CsMo<sub>2</sub>O<sub>6</sub> (space group Fd-3m) by LDA (remark: doubtful: it includes the strain energy of another functional's geometry) => formation energy -2.43 eV/atom
GeTe (space group P63/mmc) by r2SCAN => volume 27.3 Å³/atom; vs experimental value: GeTe (Fm-3m): volume 27.16 Å³/atom (diffraction)
Pb<sub>2</sub>TiHfO<sub>6</sub> (space group Amm2), under an applied pressure of 1.5 GPa by MACE-MPA-0+D3(BJ) (machine-learned potential) => volume 13.4 Å³/atom
AgBi (space group P4/mmm) by PBEsol => density of states within about 0.2 eV of the Fermi level 0.385 states/eV per atom, mean Fermi velocity 11.62 10⁵ m/s, Drude plasma energy (mean over directions) 7.910 eV, Drude plasma energy (in the basal plane) 8.278 eV, Drude plasma energy (along c) 7.118 eV, resistivity times mean free path, ρλ (mean over directions) 9.779 10⁻¹⁶ Ω m²
Hf2CB (space group R-3m) by LDA => formation energy -0.72 eV/atom
Mo<sub>3</sub>VSe<sub>4</sub>Te<sub>4</sub> (space group Cm), under uniaxial strain of -0.5% in the [100] direction by rev-vdW-DF2 => calculated band gap 0.00 eV
ScLuSe<sub>3</sub> (space group R-3c) by PBE => volume 27.2 Å³/atom
Cd2SSe (space group P-4m2) by PBE (remark: without LO-TO splitting) => highest zone-center phonon frequency 236 cm-1
La<sub>4</sub>N<sub>2</sub>O<sub>3</sub> (space group Pnnm) by PBE => mean electron effective mass 0.71 m_e
LaNiSi (space group I41md), -2% biaxial strain in the (001) plane by r²SCAN+rVV10 => density of states within about 0.2 eV of the Fermi level 0.680 states/eV per atom
TiFeO<sub>3</sub> (space group R3c), ε<sub>biax</sub> = -0.5% in the (0001) plane by MACE-MPA-0 (machine-learned potential) => energy relative to the unstrained cell 0.378 meV/atom, mean in-plane stress, positive in tension -1.114 GPa
Al<sub>3</sub>As<sub>2</sub>PO<sub>12</sub> (space group C2), uniaxial [001] strain of +1.6%, laterally clamped by PBE => calculated smallest direct gap 4.098 eV
ScInAl<sub>2</sub>N<sub>4</sub> (space group P4/mmm) by r2SCAN => bulk modulus 227 GPa
SrAl2HfO6 (space group P4/mmm) by LDA => calculated band gap 2.06 eV
LuGaO3 (space group I4/mcm) by PBE => mean electron effective mass 0.33 m_e
FePdCo<sub>2</sub> (space group I4/mmm), ε<sub>biax</sub> = -2.4% in the (001) plane by EAM (force field) => energy relative to the unstrained cell 5.806 meV/atom, mean in-plane stress, positive in tension -3.414 GPa